Computed values

Measurements on MnS (wurtzite, P63mc) at ambient pressure find an ordered moment of 5 μB (for Mn). DFT (r2SCAN) predicts that gamma-MnS [P63mc, No. 186] (external pressure of 4.5 GPa) (remark: not the ground state) has a maximum site-projected spin moment of 4.204 Bohr magnetons.
DFT (LDA) gives CrNi3Al2 [Cmmm, No. 65] (spiral order, spins rotating in 120° steps) a maximum site-projected spin moment of 2.184 Bohr magnetons.
DFT-PBEsol gives NiB2O4 [C2/c, No. 15] (ferromagnetic alignment) a maximum site-projected spin moment of 1.585 Bohr magnetons.
DFT (r2SCAN) gives Cs2LiCrH6 [P-3m1] (spins ferromagnetic) a maximum site-projected spin moment of 3.012 Bohr magnetons.
r2SCANh gives RbCrVCl6 [P-31c, No. 163] (+1.5% biaxial strain parallel to (0001)) a maximum site-projected spin moment of 3.050 Bohr magnetons.
PBEsol+SOC gives KMoBr6 [R-3m] a maximum site-projected spin moment of 0.871 Bohr magnetons and a maximum absolute m_orb over all atomic sites of 0.101 Bohr magnetons.
In experiments on unstrained NiWO4 (P2/c), the ordered moment is 2.25 μB (single crystal, for Ni, single-crystal neutron diffraction). hybrid DFT (HSE06) gives NiWO4 [P2/c, No. 13] (+4.5% uniaxial strain parallel to [010]) a maximum site-projected spin moment of 1.748 Bohr magnetons, an elastic strain energy of 11.32 meV atom⁻¹ and a uniaxial stress σ (positive in tension) of 7.593 GPa.
PBEsol+SOC gives Ba3FeSn2O9 [P-3m1, No. 164] (external pressure of 5 GPa) (remark: doubtful: the smearing may have much effect on the result) a maximum site-projected spin moment of 3.194 Bohr magnetons.
HSEsol predicts that 1T-VTe2 (+1% uniaxial strain parallel to [0001]) has a maximum site-projected spin moment of 1.792 Bohr magnetons.
hybrid DFT (HSE06) predicts that Ca2MgRhO6 [R-3, No. 148] (remark: not the ground state) has a maximum site-projected spin moment of 0.561 Bohr magnetons.
DFT (r2SCAN) gives MnBeSe2 [I-42d, No. 122] (using the MgBeSe2 cell parameters) a maximum site-projected spin moment of 4.432 Bohr magnetons.
DFT (r2SCAN) predicts that BaFe2As4O14 [C2/c] (remark: not the ground state) has a maximum site-projected spin moment of 4.188 Bohr magnetons.